* BeZn2Se2Te (space group P3m1): r2SCAN volume 23 Å3/atom
* ordered inverse spinel Zn2TiO4, +1.5% biaxial strain parallel to (001): PBEsol volume 11 Å3/atom [lab value: unstrained Zn2TiO4 (P4322): volume 10.81 Å³/atom (diffraction)]
* ZrW2HfC4 (space group C2/m): PBEsol volume 11 Å3/atom
* lonsdaleite Ge, +1.5% biaxial strain parallel to (11-20): r2SCAN volume 23 Å3/atom [lab value: unstrained Ge (Fd-3m): volume 22.63 Å³/atom (298 K, diffraction)]
* BaCaY4O8 (space group F-43m): HSE06 volume 17 Å3/atom
* Nb3CoNi2Si3 (space group P3m1), -1% biaxial strain parallel to (0001): PBEsol volume 15 Å3/atom
* RbAuF6 (space group R-3), +0.5% biaxial strain in the (0001) plane: r2SCAN volume 16 Å3/atom
* Hf4TiMo (space group Amm2): r2SCAN volume 20 Å3/atom
* Hf3VO8 (space group P-4m2): r2SCAN volume 11 Å3/atom
* TiMo3 (space group Immm): HSE03 volume 15 Å3/atom
* Tl2SbBi (space group P-4m2): PBEsol volume 38 Å3/atom
* AlNb2Mo (space group P4/mmm): PET-OMat-S (machine-learned potential) volume 17 Å3/atom
* In2Ga3P4Sb (space group Cm), -2.4% axial strain in the [010] direction: PET-OMat-S (machine-learned potential) volume 24 Å3/atom
* Na4K2I5Cl (space group C2/m): HSE06 volume 36 Å3/atom
* Au3BiTe4 (space group C2/m): PET-OMat-S (machine-learned potential) volume 28 Å3/atom
* InAuAs2 (space group C2/m), +0.8% biaxial strain in the (001) plane: PET-OMat-S (machine-learned potential) volume 23 Å3/atom